Compound  Space group  System  Theory  Remark  Result  lab value
Pd  Fm-3m  -0.5% uniaxial strain along [111]  PET-OMAD-S (machine-learned potential)  -  volume per atom 14.5 Å³ per atom  unstrained Pd (Fm-3m): volume 14.71 Å³/atom (diffraction)
TiNbO4  I41/a  -  SevenNet-0 (machine-learned potential)  -  elastic tensor component C11 304.2 GPa; elastic tensor component C12 152.4 GPa; elastic tensor component C13 113.2 GPa; elastic tensor component C33 248.4 GPa; elastic tensor component C44 25.00 GPa  -
L12 Pd3Fe  Pm-3m  -  PBE  -  density of states within about 0.2 eV of the Fermi energy 0.915 states/eV per atom; ⟨vF⟩ 2.941 10⁵ m/s; electron spin polarization in an energy window around EF -50.34 %; G_VRH 66.47 GPa; Hill-averaged Young's modulus 176.3 GPa; elastic tensor component C11 223.7 GPa  C11 206 GPa (L12 ordered (Cu3Au type), 80 K)
ReMoO₆  -  two-dimensional crystal  PBE  -  density of states within about 0.2 eV of the Fermi energy 0.196 states/eV per atom  -
rhombohedral NaCu₃OS  R3m  -  r²SCAN  doubtful  hole effective mass (harmonic mean over directions) 1.171 m₀  -
monoclinic InB₅P₆  Cm  -  PBE  -  formation energy -0.09 eV atom⁻¹  -
PbCO4  P4/nbm  -  PBE  -  cell length a 5.702 Å; cell parameter along the c axis 4.283 Å; volumetric mass density 6.753 g cm⁻³; average nearest-neighbour interatomic distance 1.586 Å  -
hexagonal ordered Hf₀.₅Zr₀.₅  P6̄m2  (0001) biaxial strain, ε∥ = -4.5%, ε⊥ = 0  r²SCAN  -  lowest optical phonon frequency at Γ (imaginary shown as negative) 83.33 1/cm  -
tetragonal GeZn₂PSb  P4mm  -  PBE  -  formation energy 0.19 eV atom⁻¹  -
orthorhombic MnFe₂Pd₃  Pmmm  -  MACE-MPA-0 (machine-learned potential)  -  volume per atom 14.4 Å³ per atom  -
tetragonal Sr₂HfTiO₆  P4/mmm  +2% strain along [100], no Poisson relaxation  PBEsol  -  electron effective mass 0.62 m₀  -
trigonal Sn₄PtSe₁₀  P3̄m1  uniaxially strained by +3% along [112̄0]  rev-vdW-DF2  -  density of states within about 0.4 eV of the Fermi energy 0.189 states/eV per atom; E_strained − E_unstrained 5.568 meV atom⁻¹; uniaxial stress (+ tensile, − compressive) 2.352 GPa  -
rhombohedral Sb₂S₃  R3̄m  -  r2SCAN+D4  -  theoretical band-gap energy 0.58 eV  Sb2S3 (Pnma): band gap 1.62 eV
monoclinic Co₃NiCu₂  Cm  uniaxially strained by +1% along [010]  PBE  -  longest center-to-vertex distance in the Co coordination polyhedron 2.589 Å; mean transverse strain ε_trans -0.309 %  -
rhombohedral NiPtF₆  R3̄  under biaxial strain of +0.75% in the (0001) plane  LDA  -  maximum spin magnetic moment on a single atom 1.537 Bohr magnetons; E_strained − E_unstrained 0.115 meV atom⁻¹; mean biaxial stress (tension positive) 0.463 GPa  -
HfSnSe4  C2/m  +3.6% biaxial strain in the (100) plane  PBE+D3(BJ)  -  cell length a 13.79 Å; b-axis length 3.906 Å; cell parameter along the c axis 13.63 Å; volumetric mass density 6.467 g cm⁻³; average nearest-neighbour interatomic distance 2.699 Å; minimum first-shell distance around Sn 2.732 Å  -
trigonal ordered Ti₀.₅Zr₀.₅S₂  P3m1  +1.5% strain along [112̄0], no Poisson relaxation  GW (G0W0 from PBE)  -  theoretical direct band gap 1.414 eV  -
GaAs  P63mc  on the lattice of InAs  RPBE  doubtful  elastic tensor component C44 23.31 GPa; ν (Hill average) -0.008; vL (polycrystal) 3.568 km s⁻¹; transverse elastic wave velocity in the polycrystal 2.533 km s⁻¹; θD from elastic constants 261.9 K  unstrained GaAs (F-43m): Poisson's ratio 0.24, transverse speed of sound 3.35 km/s (single crystal, 300 K, piezoelectrically active shear mode); unstrained GaAs (cubic, F-43m): longitudinal speed of sound 5.2 km/s; unstrained GaAs (zincblende, F-43m): Debye temperature 344 K (300 K)
tetragonal Cr₃Fe₃Ga₂C₂  P4̄m2  -  r²SCAN  -  magnetic moment 1.14 μ_B/atom  -
Zn6S5Se  P-4m2  +1.5% uniaxial strain along [110]  PBEsol  -  mean transverse strain ε_trans -0.558 %  -
Nb4CN3  Amm2  Amm2 order  LDA  -  density of states within about 0.4 eV of the Fermi energy 0.341 states/eV per atom; energy difference ΔE with respect to the Cmm2 ordered configuration -1.789 meV atom⁻¹  -
tetragonal MgSn₅O₆  P4mm  under biaxial strain of -1.2% in the (001) plane  revPBE+D3  doubtful: the gap is so narrow that the bands may be inverted  electron effective mass 0.34 m₀  -
MnAu2  I4/mmm  on the lattice of BeAu2  PBE  -  magnetic moment 1.28 μ_B/atom  unstrained MnAu2 (I4/mmm): saturation moment per atom 1.16 μB (in a saturating field, field-induced ferromagnetic state, above 20 kOe)
monoclinic ordered Sc₀.₆Al₀.₄N  C2/m  under biaxial strain of -1.5% in the (100) plane  PBEsol  -  longest center-to-vertex distance in the Al coordination polyhedron 2.139 Å; lattice strain perpendicular to the (100) planes 0.783 %  -